Computed values

Formula & Symmetry & Case & Theory & Remark & Result & experimental value \\
\hline
Ge1 Rb3 S3 & C2/m, no. 12 & - & r²SCAN+rVV10 & - & volume 30.6 Å³/atom & - \\
In2 Se2 Te1 & I4$_{1}$md, no. 109 & - & r²SCAN+rVV10 & - & magnetic moment 0.00 μB/atom & - \\
Ga1 Ti1 Zr1 & P6$_{3}$/mmc, no. 194 & - & DFT (PBEsol) & - & density 6.54 g/cm³; states at Fermi level 1.16 per eV per atom & - \\
Ac2 O4 Se1 Si1 & Pbcm, no. 57 & - & HSE06 hybrid DFT & - & magnetic moment 0.00 μB/atom & - \\
Be1 Li1 P1 & P4/nmm, no. 129 & - & r2SCAN meta-GGA & - & electronic permittivity 7.51 & - \\
O2 Sc2 Se11 Ta4 & C2/m, no. 12 & - & HSE06 hybrid DFT & - & calculated band gap 0.16 eV & - \\
Cu1 Ga1 S4 Zn2 & Pmn2$_{1}$, no. 31 & temperature: 300 & Boltzmann equation in r²SCAN & - & mean lattice thermal conductivity in r2SCAN at 300 K 15.7 W/(m K) & - \\
potassium beryllium fluoroborate (KBe$_{2}$(BO$_{3}$)F$_{2}$) & R32, no. 155 & - & DD-r²SCANH & - & calculated band gap 11.21 eV & optical gap 8.43 eV (UV absorption edge) \\
Au1 Ba1 In1 Sb1 & Cmcm, no. 63 & - & r²SCAN+rVV10 & - & density 8.21 g/cm³; energy above competing phases 71 meV/atom; cohesive energy 3.63 eV/atom; states at Fermi level 0.37 per eV per atom & - \\
TlCa2Nb3O10 & P21/c & - & r2SCAN meta-GGA & or more & electron mass in the heaviest direction 50 mₑ & - \\
Cd1 Dy3 Hg2 Sn2 & Cmcm, no. 63 & - & PBEsol, quasi-harmonic to first order & - & mean linear thermal expansion at 300 K by PBEsol 15.1 10⁻⁶/K; mean linear thermal expansion from 300 to 1000 K by PBEsol 15.4 10⁻⁶/K; mean Grüneisen parameter at 300 K by PBEsol 1.92; thermal pressure coefficient at 300 K by PBEsol 3.30 MPa/K & - \\
Mg2 Pb1 Rh4 Tl1 & P4/mmm, no. 123 & - & r2SCAN meta-GGA & - & resistivity at 300 K 5.1 μΩ cm & - \\
tantalum(V) nitride (Ta$_{3}$N$_{5}$) & Cmcm, no. 63 & - & r²SCAN with independent particles and HSE06's gap & - & electronic permittivity by independent particles 8.53; spread of the onset of absorption between polarisations 0.68 eV; limiting solar efficiency of a film 500 nm thick 11.5 %; absorption coefficient at 589 nm 0.00 per μm & - \\
holmium sesquisulfide (Ho$_{2}$S$_{3}$) & Immm, no. 71 & - & HSE06 hybrid DFT & 4f levels left out & calculated band gap 2.47 eV & Ho2S3 (monoclinic, P21/m): band gap 2.58 eV \\
S2 Sc1 Tl1 & P6$_{3}$/mmc, no. 194 & - & r²SCAN+rVV10 & - & density 5.71 g/cm³; energy above competing phases -30 meV/atom; cohesive energy 4.79 eV/atom & - \\
BaAc2CdO5 & I4/mcm & - & r2SCAN meta-GGA & - & calculated band gap 3.10 eV & - \\